Calculated properties

BEEF-vdW run on RhMnTiGe [F-43m] (remark: doubtful: the gap is so narrow that the bands may be inverted) finished: hole mass (harmonic mean over directions) = 0.241 m_e
WC run on In2CN2O2 [P6_3/mmc] finished: volume = 12.4 Å³ per atom
rVV10 run on C18H12Br4 [P-1], +2.4% biaxial strain in the (001) plane, other dimensions held finished: energy relative to the unstrained cell = 0.994 meV/atom, mean in-plane stress, positive in tension = 0.493 GPa
r2SCAN+rVV10+SOC run on LaIrGa2 [Cmcm] (remark: doubtful: it includes the strain energy of another functional's geometry) finished: formation energy = -0.79 eV per atom
HSE03 run on Al2TeO6 [P-31m], +3% biaxial strain in the (11-20) plane finished: theoretical band gap = 3.02 eV
r²SCAN run on SnHg2S2Te [I4/mmm], at 4.5 GPa finished: volume = 23.4 Å³ per atom
HSE06+D3 run on C2H6Hg [P2_1/c], at 2 GPa finished: theoretical band gap = 4.92 eV
HSE06+D3 run on LuYCl2Br4 [C2], +1.5% biaxial strain in the (001) plane finished: theoretical band gap = 5.50 eV
PBEsol run on Pt3Pd4Cu [I4/mmm], at 15 GPa finished: density of states within about 0.2 eV of the Fermi level = 1.285 states/eV per atom
PBEsol run on Rb2GeSb2 [Ibam] finished: formation energy = -0.30 eV per atom
HLE17 run on CoNi4Cu3 [P2/m], +2% biaxial strain in the (001) plane finished: magnetic moment = 0.39 μB per atom
WC run on indium (In) [Pa-3] finished: density of states within about 0.2 eV of the Fermi level = 0.450 states/eV per atom
HSE06 run on HfOSe [P4/nmm] finished: theoretical smallest direct gap = 1.648 eV
HSE06 run on ZnPt6Sc [P4/mmm] finished: density of states within about 0.2 eV of the Fermi level = 0.593 states/eV per atom, shear modulus (Hill average) = 88.67 GPa, Young's modulus (Hill average) = 235.3 GPa, elastic constant C11 = 311.5 GPa, elastic constant C12 = 179.7 GPa, elastic constant C13 = 186.7 GPa
HSE06 run on Ag3Te6BrCl2 [P1], at 1.5 GPa finished: volume = 28.0 Å³ per atom
HSE06 run on Be3MgGe4P8 [C2] finished: volume = 18.5 Å³ per atom
PBEsol run on cubic perovskite barium zirconate, -2% biaxial strain in the (110) plane (remark: without LO-TO splitting) finished: highest zone-center phonon = 568 cm⁻¹; vs observed: unstrained BaZrO3 (cubic perovskite, Pm-3m): highest zone-centre phonon = 520 cm⁻¹ (ceramic, IR spectroscopy)
r2SCANh run on normal spinel magnesium aluminate, -1.5% biaxial strain in the (110) plane finished: theoretical smallest direct gap = 7.201 eV
r²SCAN run on InLaNa2Se4 [P2/m] finished: electron effective mass = 0.17 electron masses
PBEsol+SOC run on VSb3Se8 [R-3m] finished: density of states within about 0.4 eV of the Fermi level = 0.396 states/eV per atom, largest spin moment on one atom = 1.301 μB, largest orbital moment on one atom, in size = 0.027 μB
TM run on UAl2 [Fd-3m], +3% uniaxial strain along [001], other dimensions held finished: magnetic moment = 0.89 μB per atom
LDA run on Sn2NbS6 [C2/m] finished: density of states within about 0.2 eV of the Fermi level = 0.226 states/eV per atom
OFR2 run on W2ZrNbC4 [P2/m] finished: density of states within about 0.2 eV of the Fermi level = 0.357 states/eV per atom
r²SCAN run on Al2ZnGeO6 [R3] finished: volume = 9.1 Å³ per atom
HSE06+D3(BJ) run on C14H14N4O4 [P-1] finished: theoretical band gap = 3.19 eV
HISS run on CH7N7O4 [Pc], -3% biaxial strain in the (001) plane finished: theoretical smallest direct gap = 4.267 eV
HSEsol run on Cu2Au3Ba [P6/mmm], on the lattice of BaPt3Cu2 finished: theoretical band gap = 0.00 eV
r²SCAN run on MgZn6S6Se [R3m], at 0.5 GPa finished: theoretical smallest direct gap = 2.225 eV
AM05 run on Hg3Zn4Se3Te4 [R3m], -1% biaxial strain in the (0001) plane finished: theoretical band gap = 0.00 eV
vdW-DF-cx run on ZrCs2ClBr5 [I4mm] (remark: doubtful) finished: electron effective mass = 1.44 electron masses
MS-PBEl run on AlTi2C MAX phase [P6_3/mmc], -2% uniaxial strain along [0001] finished: density of states within about 0.2 eV of the Fermi level = 0.323 states/eV per atom
r²SCAN run on Hf2Ru2C3 [C2/m], +0.75% uniaxial strain along [001] finished: lattice constant a = 10.61 Å, lattice constant b = 3.223 Å, lattice constant c = 5.380 Å, density = 11.33 g/cm³, mean distance to the nearest neighbour = 2.115 Å, shortest distance from Hf to its first shell of neighbours = 2.263 Å